| Compound | Space group | System | Functional | Remark | Volume [Å³/atom] | expt. |
|---|---|---|---|---|---|---|
| InAlO3 | P6_3/mmc | - | DFT-LDA | - | 11 | - |
| SnGe2Te3 | P-3m1 | +2% biaxial strain in the (0001) plane | DFT (r2SCAN) | - | 29 | - |
| AuCu5Sn6 | P-3m1 | - | DFT (r2SCAN) | - | 19 | - |
| NaH | Fm-3m | -1.5% biaxial strain in the (001) plane | PET-OMAD-S (machine-learned potential) | - | 13 | unstrained NaH (Fm-3m): volume = 14.53 Å³/atom (diffraction) |
| Li2PbIn | Fm-3m | - | MACE-MPA-0 (machine-learned potential) | - | 22 | - |
| KCaWNbO6 | F-43m | at 2.5 GPa | PET-OMAD-S (machine-learned potential) | - | 12 | - |
| CaGaGeH | P3m1 | +2% biaxial strain in the (0001) plane | DFT (PBE) | - | 18 | unstrained CaGaGeH (P3m1): volume = 17.90 Å³/atom (diffraction) |
| HfTiO4 | I-4m2 | - | revPBE | - | 13 | - |
| InScO3 | P63/mmc | -0.5% biaxial strain in the (0001) plane | MACE-MPA-0 (machine-learned potential) | - | 13 | - |
| Ni2Cu | I4/mmm | - | DFT (PBE) | - | 11 | - |
| KBiHf2O6 | Amm2 | started as Cm | MACE-MPA-0 (machine-learned potential) | - | 15 | - |
| S | P3121 | - | LAK | doubtful: it relaxed to a cell whose proportions differ from the given one's by over 8% | 26 | S (Fddd): volume = 25.76 Å³/atom (298 K, diffraction) |
| In3GaAsBi3 | Pmm2 | - | DFT (PBEsol) | - | 34 | - |
| Zn3S2Te | P3m1 | - | DFT (PBEsol) | - | 22 | - |
| NbWSi4 | Cmmm | - | DFT (PBE) | - | 14 | - |
| CoSb6S2 | P-62m | - | DFT (PBEsol) | - | 22 | - |
| GaAl2B2N5 | R3m | - | DFT (r2SCAN) | - | 9 | - |
| La3TiO6 | P-62m | - | DFT (PBEsol) | - | 20 | - |
| high quartz (SiO2) | - | +0.5% uniaxial strain along [1-100] | DFT (PBE) | - | 14 | unstrained SiO2 (P6222): volume = 13.23 Å³/atom (diffraction) |
| Sr2TiSnO6 | I4/m | - | DFT (PBEsol) | - | 13 | - |
| CaFe2PAs | I4mm | - | DFT-LDA | - | 14 | - |
| Sr3Ru2CrO9 | Cmcm | - | PBE+U | - | 13 | - |
| Hf3Mo3C2N4 | P-3m1 | at 5 GPa | DFT (r2SCAN) | - | 11 | - |
| GeSi2N4 | Pm | at 10 GPa | DFT (PBEsol) | - | 11 | - |
| NbN | Fm-3m | - | DFT (PBE) | - | 11 | volume = 10.50 Å³/atom (diffraction) |
| B1 NaF | - | at 4 GPa | MACE-MPA-0 (machine-learned potential) | - | 12 | NaF (Fm-3m) at ambient pressure: volume = 12.44 Å³/atom (303 K, diffraction) |
| B2NP | P-6m2 | at 4.5 GPa | GFN1-xTB (tight binding) | doubtful: it relaxed to a cell whose proportions differ from the given one's by over 8% | 11 | - |
| Ba3Ti2SnO9 | Cmmm | +1.2% uniaxial strain along [100] | DFT (r2SCAN) | - | 13 | - |
| Zr4Si5P3 | Pm | - | DFT-LDA | - | 16 | - |
| Ba3IrMn2O9 | R3m | -1.5% biaxial strain in the (0001) plane | MACE-MPA-0 (machine-learned potential) | - | 14 | - |
| Ga4As3Sb | Amm2 | - | GFN1-xTB (tight binding) | - | 25 | - |
| BaFe2SnO6 | P4/mmm | - | DFT (PBEsol) | - | 11 | - |